Calculated properties

[rVV10] F3H2P in Cmcm, at p = 1.5 GPa: volume = 10 Å³/atom
[r2SCAN] strontium magnesium telluride (Sr2MgTe3) in P-3m1: volume = 34 Å³/atom
[rVV10] lithium sulfide (LiS8) in P-1, at p = 3 GPa: volume = 20 Å³/atom
[MACE-MPA-0+D3(BJ) (machine-learned potential)] stannite CdCu2SiTe4: volume = 28 Å³/atom
[PBEsol] mercury gallium selenide (HgGa2Se2) in R-3m (remark: doubtful: it relaxed to a cell whose proportions differ from the given one's by over 8%): volume = 26 Å³/atom
[PET-OMat-S (machine-learned potential)] magnesium gallium sulfide (MgGa2S4) in P-42m: volume = 23 Å³/atom; vs lab value: MgGa2S4 (C2/c): volume = 20.81 Å³/atom (diffraction)
[SG4] TiMo5Sb2 in P-4m2: volume = 16 Å³/atom
[rVV10] Al4Ga2N3P3 in Cm: volume = 16 Å³/atom
[PET-OMat-S (machine-learned potential)] strontium aluminum carbide (SrAl2C2) in P-3m1, (0001)-plane biaxial strain: +1.6%: volume = 15 Å³/atom
[LDA] yttrium palladium telluride (Y2PdTe) in R3m: volume = 26 Å³/atom
[r²SCAN+D4] AgCuIn2S2Te2 in C2: volume = 27 Å³/atom
[MS-PBEl] cesium rubidium oxide (CsRbO2) in Imm2: volume = 26 Å³/atom
[M06-SX] FeGeK2Te4 in I-42m, under uniaxial strain of -0.5% in the [001] direction: volume = 33 Å³/atom
[HISS] BGaNSb in Cm: volume = 15 Å³/atom
[Stillinger-Weber (force field)] S2Se3Zn5 in R3m: volume = 22 Å³/atom
[PBEsol] iron nickel telluride (Fe2NiTe3) in R-3c: volume = 17 Å³/atom
[PBEsol] YbHgSn intermetallic in P63mc, (0001)-plane biaxial strain: +2%: volume = 25 Å³/atom
[r2SCAN] sodium silver gold sulfide (NaAg2AuS2) in C2/m: volume = 25 Å³/atom
[WC] AgBCd2O4 in I-42m: volume = 12 Å³/atom
[HSE06] Ti4N3 in R-3m: volume = 10 Å³/atom
[r²SCAN+D3(BJ)] Cs2Na2OI2 in I4/mmm: volume = 34 Å³/atom
[PET-OMat-S (machine-learned potential)] rubidium silver gold sulfide (RbAg2AuS2) in C2/m, (010)-plane biaxial strain: -0.8%: volume = 31 Å³/atom
[GFN1-xTB (tight binding)] Sn3SiGe4 in Cm, +3% uniaxial strain along [001]: volume = 27 Å³/atom
[TM] BrCl4ISTl2 in I4mm: volume = 27 Å³/atom
[r2SCAN] CaLiScIn intermetallic in F-43m: volume = 25 Å³/atom
[HSE06+D3] indium selenide (InSe) in C2/m, (100)-plane biaxial strain: -0.75%: volume = 28 Å³/atom
[r2SCAN] hafnium aluminum silicide (HfAl2Si) in I-4m2: volume = 16 Å³/atom
[HSE06] CdInMgSnSr in C2: volume = 28 Å³/atom
[HSE06] scandium bismuth selenide (Sc3Bi2Se) in Immm: volume = 25 Å³/atom
[PBE0] beryllium mercury sulfide (BeHgS2) in R3m: volume = 20 Å³/atom
[r2SCAN] ruthenium nickel platinum oxide (Ru2NiPtO8) in Immm: volume = 10 Å³/atom
[HSE06] cesium rubidium lithium telluride (CsRbLi2Te2) in P4mm: volume = 34 Å³/atom